Calculated properties

At the GGA-PBEsol level, Ca2AgSn (space group #225) (remark: without LO-TO splitting) shows a highest Γ-point phonon frequency of 188 cm⁻¹. According to GGA-PBEsol, V6Zn2C (space group #139) (remark: without LO-TO splitting) has a highest Γ-point phonon frequency of 750 cm⁻¹. According to GGA-PBEsol, delafossite copper gallium oxide (space group #166) (uniaxial [0001] strain of +1.6%, laterally clamped) (remark: without LO-TO splitting) has a highest Γ-point phonon frequency of 674 cm⁻¹. Experiment gives unstrained CuGaO2 (rhombohedral delafossite, R-3m) a highest zone-centre phonon of 729 cm⁻¹ (Raman spectroscopy). At the MACE-MPA-0 (machine-learned potential) level, ordered Mg0.25Cd0.5Hg0.25Te (space group #111) (under 2 GPa) (remark: without LO-TO splitting) shows a highest Γ-point phonon frequency of 238 cm⁻¹. At the r²SCAN level, La2Ge2Se (space group R-3m) (at 4 GPa) (remark: without LO-TO splitting) shows a highest Γ-point phonon frequency of 194 cm⁻¹. According to SevenNet-0+D3(BJ) (machine-learned potential), C2INO (space group #2) (using the C2BrNO cell parameters) (remark: doubtful: it relaxed to a cell whose proportions differ from the given one's by over 8%; without LO-TO splitting) has a highest Γ-point phonon frequency of 2153 cm⁻¹. At the DFT-LDA level, AgAuSn2 (space group #123) (remark: without LO-TO splitting) shows a highest Γ-point phonon frequency of 119 cm⁻¹. According to r²SCAN, In2NSb (space group R3m) (remark: without LO-TO splitting) has a highest Γ-point phonon frequency of 569 cm⁻¹. At the GGA-PBEsol level, WPt2Cu (space group #123) (remark: without LO-TO splitting) shows a highest Γ-point phonon frequency of 221 cm⁻¹. According to HISS, ZrSnO4 (space group Cmmm) (at 2 GPa) (remark: without LO-TO splitting) has a highest Γ-point phonon frequency of 816 cm⁻¹. According to r²SCAN, InTiAl2Sb4 (space group #82) (remark: doubtful: the run may have ended in a false, metastable or unconverged electronic or spin state; without LO-TO splitting) has a highest Γ-point phonon frequency of 299 cm⁻¹. At the r²SCAN level, Sc2PdAg (space group #123) (remark: without LO-TO splitting) shows a highest Γ-point phonon frequency of 250 cm⁻¹. At the HSE06+D3 level, AgNCO (space group Cmcm) (+2% biaxial strain in the (100) plane) (remark: doubtful: it relaxed to a cell whose proportions differ from the given one's by over 8%; without LO-TO splitting) shows a highest Γ-point phonon frequency of 2288 cm⁻¹. At the PET-OMAD-S (machine-learned potential) level, CaCu4P2 (space group #166) (remark: without LO-TO splitting) shows a highest Γ-point phonon frequency of 297 cm⁻¹. According to GGA-PBEsol, AgSn2Sb (space group #160) (remark: without LO-TO splitting) has a highest Γ-point phonon frequency of 137 cm⁻¹. At the GGA-PBEsol level, Ag2PbSe2Te (space group Cmc21) (remark: without LO-TO splitting) shows a highest Γ-point phonon frequency of 184 cm⁻¹.